Formula  Space group  System  Functional  Remark  Result  measured
Bi<sub>5</sub>SbSeTe<sub>8</sub>  Cm  -  PBE+D3(BJ)  -  lattice constant a 22.54 Å; lattice constant b 4.337 Å; lattice constant c 10.35 Å; density 7.668 g/cm³; mean distance to the nearest neighbour 3.061 Å; β of the conventional cell 104.0 °  -
Al<sub>2</sub>Sc<sub>3</sub>Y<sub>2</sub>N<sub>7</sub>  R3m  Si<sub>N</sub> (site 2 of 7), 14.3% Si substitution  PBEsol  -  lattice constant a 3.175 Å; lattice constant c 58.98 Å; mean distance from the doped site to its 6 nearest neighbours 2.825 Å; change in volume per atom 8.998 %  -
W<sub>3</sub>GeSi<sub>5</sub>  Fmm2  -  r2SCAN  -  lattice constant a 4.571 Å; lattice constant b 13.71 Å; lattice constant c 7.863 Å  -
Nb2S3Se  P3m1  Ta substituting for Nb (site 4 of 4), 8.33% Ta  PBE+D3(BJ)  -  lattice constant a 3.335 Å; lattice constant c 24.21 Å; mean distance from the doped site to its 6 nearest neighbours 2.523 Å; change in volume per atom -0.053 %  -
Cu<sub>3</sub>AgO<sub>2</sub>  R-3m  Li<sub>Ag</sub>, 1 in every 4 substituted  PBE  doubtful  lattice constant a 5.854 Å; lattice constant c 8.646 Å  -
Mo2SSe3  P3m1  Sb substituting for Se (site 3 of 3), 1 in 12  PBE+D3(BJ)  -  lattice constant a 3.245 Å; lattice constant c 12.65 Å; mean distance from the doped site to its 3 nearest neighbours 2.760 Å; change in volume per atom 0.795 %  -
CdSn5O6  Pm  N substituting for O (site 3 of 6), 16.7% N  PBE+D3(BJ)  -  lattice constant a 6.067 Å; lattice constant b 3.906 Å; lattice constant c 8.751 Å; mean distance from the doped site to its 4 nearest neighbours 2.206 Å; change in volume per atom -1.481 %  -
RbCl (rubidium chloride)  R-3m  Ba<sub>Rb</sub>, 6.25% Ba doping, +1% biaxial strain in the (111) plane  PBE  -  lattice constant a 5.713 Å; mean distance from the doped site to its 8 nearest neighbours 3.284 Å; change in volume per atom 2.170 %  -
TaS<sub>4</sub>  P4/mcc  -  r2SCAN  -  lattice constant a 5.537 Å; lattice constant c 6.154 Å; density 5.443 g/cm³; mean distance to the nearest neighbour 2.258 Å; mean distance from Ta to its 8 nearest neighbours 2.559 Å  -
ordered Hf<sub>0.75</sub>Zr<sub>0.25</sub>O<sub>2</sub>  Amm2  Nb<sub>Hf</sub> (site 1 of 2), 1 in every 6 substituted  r2SCAN  -  lattice constant a 3.574 Å; lattice constant b 7.145 Å; lattice constant c 10.32 Å; mean distance from the doped site to its 4 nearest neighbours 2.006 Å; change in volume per atom -0.436 %  -
marcasite-type RuP2  Pnnm  -  r2SCAN  -  lattice constant a 5.111 Å; lattice constant b 5.899 Å; lattice constant c 2.897 Å  a = 5.117, b = 5.891, c = 2.871 Å (diffraction, on the paper's own axes)
FeSb<sub>2</sub> (iron diantimonide)  Pnnm  -  PBE  -  lattice constant a 5.744 Å; lattice constant b 6.510 Å; lattice constant c 3.319 Å; density 8.010 g/cm³; mean distance to the nearest neighbour 2.575 Å; shortest distance between two atoms 2.575 Å  a = 5.833, b = 6.538, c = 3.197 Å (diffraction, on the paper's own axes), density = 8.154 g/cm³ (loellingite, 298 K)
NiO  Fm-3m  -  PBE  not the ground state  lattice constant a 4.213 Å; density 6.634 g/cm³; mean distance to the nearest neighbour 2.107 Å; shortest distance between two atoms 2.107 Å  a = 4.17 Å (rock-salt, paramagnetic phase, approximate), density = 6.8 g/cm³ (theoretical density)
InBP<sub>2</sub>  -  thin (11-20)-oriented layer, ~7 Å thick, indexed on the ordered crystal's axes  PBE  -  lattice constant a 6.326 Å; lattice constant b 6.357 Å; mean distance to the nearest neighbour 2.099 Å; height between the outermost atoms 6.391 Å  -
MoSi<sub>2</sub> (molybdenum disilicide)  Fmmm  (110) biaxial strain, ε<sub>∥</sub> = +0.75%  PBE  -  lattice constant a 4.536 Å; lattice constant b 4.582 Å; lattice constant c 7.928 Å  -
NbTiSi<sub>4</sub>  F222  Zr<sub>Nb</sub>, 1 in every 6 substituted  PBEsol  -  lattice constant a 4.814 Å; lattice constant b 8.278 Å; lattice constant c 8.600 Å; mean distance from the doped site to its 10 nearest neighbours 2.723 Å; change in volume per atom 1.057 %  -
bcc tantalum metal  -  Mo<sub>Ta</sub>, 6.25% Mo substitution  PBE  -  lattice constant a 3.310 Å; mean distance from the doped site to its 8 nearest neighbours 2.829 Å; change in volume per atom -0.719 %  -
ordered InTe<sub>0.25</sub>Se<sub>0.25</sub>S<sub>0.5</sub>  P3m1  -  PBE+D3(BJ)  -  lattice constant a 4.037 Å; lattice constant c 16.53 Å  -
AlNbN2  R-3m  -  LDA  -  lattice constant a 2.873 Å; lattice constant c 15.50 Å; density 6.647 g/cm³; mean distance to the nearest neighbour 2.055 Å; shortest distance between two atoms 2.003 Å  -
rucklidgeite (Bi<sub>2</sub>PbTe<sub>4</sub>)  R-3m  -  rVV10  -  lattice constant a 4.535 Å; lattice constant c 42.54 Å  a = 4.439, c = 41.733 Å (powder X-ray diffraction)
V2HfMoO8  Cmmm  -  PBE  -  lattice constant a 6.627 Å; lattice constant b 6.652 Å; lattice constant c 6.043 Å  -
B20 CoGe  P213  Al substituting for Ge, 1 in 16  PBE  -  lattice constant a 4.630 Å; mean distance from the doped site to its 13 nearest neighbours 2.657 Å; change in volume per atom -0.363 %  -
NbSiC<sub>2</sub>  P6<sub>3</sub>mc  -  LDA  -  lattice constant a 3.161 Å; lattice constant c 10.97 Å; density 5.073 g/cm³; mean distance to the nearest neighbour 1.940 Å; shortest distance between two atoms 1.905 Å  -
Ga<sub>2</sub>NP  P3m1  Mg<sub>Ga</sub> (next to 1 N), 1 in every 18 substituted  PBEsol  -  lattice constant a 3.478 Å; lattice constant c 5.913 Å; mean distance from the doped site to its nearest neighbour 1.978 Å; change in volume per atom -0.168 %  -